First-principles data

Task: estimate the PBE+D3(BJ) result for LiPtSb3 (I4mm).
Answer: volume 20.5 Å³/atom

Q: What does PET-MAD-S 1.6 (machine-learned potential) give for As5GaIn4 (R3m) (external pressure of 4 GPa)?
A: The volume is 25.7 Å³/atom.

Task: estimate the GGA-PBEsol result for GaNiPt6 (P4/mmm).
Answer: volume 14.3 Å³/atom

Q: What does GGA-PBEsol give for 2H-AlN (under uniaxial strain of +1.6% in the [11-20] direction)?
A: The volume is 10.5 Å³/atom.
Experiment gives unstrained AlN (P63mc) a volume of 10.43 Å³/atom (diffraction).

Q: What does GGA-PBE give for PtSe2 (Pa-3) (external pressure of 3 GPa)?
A: The volume is 19.6 Å³/atom.
Experiment gives PtSe2 (P-3m1) at ambient pressure a volume of 20.18 Å³/atom (diffraction).

Q: What does r²SCAN give for B2 AuMg?
A: The volume is 17.5 Å³/atom.
In experiments on AuMg (Pm-3m), the volume is 17.31 Å³/atom (diffraction).

Q: What does r²SCAN give for rock-salt CdS (Fm-3m) (+3% biaxial strain in the (001) plane)?
A: The volume is 21.1 Å³/atom.
In the lab, unstrained CdS (F-43m) shows a volume of 24.81 Å³/atom (diffraction).

Task: estimate the GGA-PBEsol result for Cu2InO4Sc (P312).
Answer: volume 13.4 Å³/atom

Task: estimate the GGA-PBEsol result for GeSi (Cm).
Answer: volume 21.3 Å³/atom

Q: What does GGA-PBEsol give for AlInN2 (P3m1)?
A: The volume is 12.9 Å³/atom.

Task: estimate the LDA result for anatase HfO2 (I4_1/amd).
Answer: volume 13.6 Å³/atom
In experiments on HfO2 (P21/c), the volume is 11.53 Å³/atom (diffraction).

Task: estimate the GGA-PBEsol result for C2TaV (I4_1/amd).
Answer: volume 10.0 Å³/atom

Q: What does rev-vdW-DF2 give for Cl6MnNb (P-31m)?
A: The volume is 24.4 Å³/atom.

Q: What does GGA-PBE give for RuS2 (Pnnm)?
A: The volume is 15.7 Å³/atom.
As measured, RuS2 (Pa-3) has a volume of 14.72 Å³/atom (diffraction).

Task: estimate the r²SCAN result for PbCdS2 (P3m1) (at 3 GPa).
Answer: volume 28.1 Å³/atom

Task: estimate the CHGNet 0.3.0 (machine-learned potential) result for Mo4N6WZr (P3m1).
Answer: volume 10.6 Å³/atom